Cu<sub>2</sub>NbTi (space group P4mm, No. 99), (110) slab, 4.4 Å slab
functional: GGA-PBEsol
calculated band gap: 0.00 eV

hexagonal close-packed lutetium, (0001) slab, 8.0 Å slab
functional: GGA-PBE
calculated band gap: 0.00 eV
experiment: bulk Lu (P63/mmc): band gap = 0 eV (a metal, no gap)

In2SbAs (space group P-4m2)
functional: PBEsol0
remark: doubtful: the run may have ended in a false, metastable or unconverged electronic or spin state
calculated band gap: 0.00 eV
experiment: InAs0.50Sb0.50 (alloy, zinc blende, F-43m): band gap = 0.11 eV (film, 5 K, magneto-infrared transmission)

HfSnS2SeTe, sheet
functional: LAK
calculated band gap: 0.00 eV

GaAlH<sub>6</sub> (space group Imma, No. 74)
functional: HSE06@PBE
calculated band gap: 2.13 eV

copper (space group Fm-3m, No. 225), (110) slab, 7.6 Å slab
functional: rSCAN
calculated band gap: 0.00 eV
experiment: bulk Cu (Fm-3m): band gap = 0 eV (a metal, no gap)

In5GaAs5P (space group Pm)
functional: DFT-LDA
calculated band gap: 0.00 eV

wurtzite zinc oxide, (10-10) slab, 8.4 Å slab
functional: GGA-PBE
calculated band gap: 1.29 eV
experiment: bulk ZnO (P63mc): band gap = 3.3 eV (298 K)

boron thiophosphate (space group I-4, No. 82), (100) slab, 5.3 Å slab
functional: PBE0@PBE
calculated band gap: 4.10 eV
experiment: bulk BPS4 (alloy, Ibam): band gap = 3.3 eV (UV-vis-NIR spectroscopy)

RuNiSi2, (110) film, about 8 Å thick, with V for the outermost Ru
functional: GGA-PBE
calculated band gap: 0.00 eV

AlGa<sub>4</sub>P<sub>5</sub> (space group Imm2, No. 44), (100) slab, 7.8 Å slab
functional: HSE06@PBE
remark: doubtful: the k-points may have missed a band edge, or a crossing of bands
calculated band gap: 2.03 eV

TaHfC<sub>2</sub> (space group R-3m, No. 166)
functional: DFT-LDA
calculated band gap: 0.00 eV

Sn<sub>2</sub>LaKO<sub>6</sub> (space group P4/mmm, No. 123)
functional: PBE0+D3(BJ)-ATM
calculated band gap: 3.46 eV

silica (space group Pna2<sub>1</sub>, No. 33), (100) slab, 10.3 Å slab
functional: HSE06@PBE
calculated band gap: 4.16 eV
experiment: bulk SiO2 (P3221): optical gap = 9.65 eV (low-loss EELS onset)

NbTiTa<sub>2</sub>B<sub>4</sub> (space group P2/m, No. 10)
functional: vdW-DF-cx
calculated band gap: 0.00 eV

hafnium titanate (space group Pc, No. 7)
functional: GW (G0W0 from PBE)
calculated band gap: 4.69 eV
experiment: HfTiO4 (orthorhombic, Pbcn): optical gap = 3.42 eV (film, annealed, indirect allowed transition, XPS Hf:Ti 0.38:0.62, optical absorption)